Calculated properties

crystal  symmetry  case  functional  remark  result  experiment
Bi2MnTe4 (manganese bismuth telluride)  R-3m, rhombohedral  -  r2SCAN+rVV10  -  largest atomic magnetic moment 4.47 μ_B; Js 0.00 T; energy change from FM to the most stable non-FM ordering -2 meV per magnetic atom  ordered moment = 4.04 μB (for Mn, 10 K, neutron powder diffraction)
MgCoAlO4  P4122  temperature: 300  Boltzmann equation in PET-MAD, on a structure that the potential relaxed and DFT didn't  -  proportion of lattice thermal conductivity due to interband phonon tunnelling at 300 K (Boltzmann transport, machine-learned interatomic potential) 2.04 %; 4ph share of the total scattering rate of heat-carrying phonons at 300 K (phonon BTE with an ML potential) 1.8 %; thermal-conductivity-weighted median phonon mean free path at 300 K from the BTE with a machine-learning interatomic potential 156.4 nm; κ_lat (a axis, 300 K, MLIP-BTE) 38.15 W/mK; BTE-calculated LTC along the b axis at 300 K using a machine-learning force field (MLFF) 38.15 W/mK; c-axis lattice thermal conductivity at 300 K from the Boltzmann transport equation with a machine-learned potential 44.53 W/mK  -
scheelite-type barium molybdate(VI)  I41/a, tetragonal  -  r²SCAN  -  electronic dielectric permittivity εel (r2SCAN meta-GGA) 3.38  -
GdSiBO5  P21/c, monoclinic  -  HSE06  -  calculated minimum direct band gap 7.23 eV; calculated band gap with SOC 6.90 eV  -
CoTlAsO4  P21, monoclinic  temperature: 300  r2SCAN+U  -  four-phonon scattering fraction for heat-carrying modes at 300 K from the Boltzmann transport equation with r2SCAN+U 26.5 %; r2SCAN+U BTE phonon MFP at 50% thermal conductivity accumulation at 300 K 6.7 nm  -
TaAg3S4  P-43m, cubic  gap: HSE06, wavelength: 193, period: 100, width: 30, height: 150  Meep, on r2SCAN with the gap of HSE06  -  extinction ratio of the wire-grid polariser at a wavelength of 193 nm 26.7 dB; wire-grid transmittance T at λ = 193 nm 31 %  -
GaSe (gallium monoselenide)  P-6m2, hexagonal  -  HSE06+D3  -  calculated band gap 1.68 eV  band gap = 2.0 eV (300 K)
CaHfO3  R3c  -  r²SCAN  -  shear modulus μ 86 GPa; Young's modulus (Y) 221 GPa  -
Os2GeSi2  Pbcn, orthorhombic  temperature: 300, mass of: Ge, mass: 28.1  Boltzmann equation in r2SCAN, with Ge's mass set to 28.1  -  wave-like tunneling fraction of the lattice thermal conductivity at 300 K from the Boltzmann transport equation in r2SCAN with the mass of one element altered 5.00 %; relative weight of four-phonon processes in the scattering of heat-conducting phonons at 300 K after changing the mass of one atomic species (r2SCAN Boltzmann transport) 5.0 %; mean free path Λ50 at which the normalized cumulative κ_lat reaches 0.5 (r²SCAN BTE, one element's mass modified, T = 300 K) 100.9 nm; κL along a at 300 K (BTE, r2SCAN, one element's mass modified) 6.50 W/mK; b-axis lattice thermal conductivity at 300 K (BTE, r2SCAN) with the atomic mass of one element changed 6.60 W/mK; lattice thermal conductivity along the c axis at 300 K (BTE, r2SCAN, one element's mass modified) 9.05 W/mK  -
CaNaI3  R-3, rhombohedral  -  r²SCAN  -  calculated band gap 4.59 eV  -
Sr4PtAs2  I-42d  -  r²SCAN  -  total magnetic moment per atom 0.00 μB per atom  -
SnGa2CdP4  P-42m, tetragonal  -  r2SCAN+rVV10  -  total magnetic moment per atom 0.00 μB per atom  -
GaSO3Cl2F  Cm, monoclinic  -  r2SCAN+rVV10  -  total magnetic moment per atom 0.00 μB per atom  -
Sr2Tl2O5  Cmc21, orthorhombic  -  HSE06  -  highest principal lattice thermal conductivity at 300 K from the Peierls–Boltzmann equation with the HSE06 hybrid functional 2.16 W/mK  -
PbSn3O8  P2  wavelength: 355, thickness: 2000, diameter: 50, bias: 3, gap: HSE06, bands: semilocal, shift: 0.6  HSE06, with r2SCAN's spin-orbit correction and a shift set by hand  with an input set by hand  calculated band gap energy Eg of the photodiode material 2.87 eV  -
SbO2  R32  -  G0W0 from r2SCAN  -  G0W0/r2SCAN relative band narrowing at EF -10 %; G0W0 occupied bandwidth (r2SCAN starting point) 13.23 eV; Fermi-level renormalisation factor Z from single-shot GW on r²SCAN 0.64  -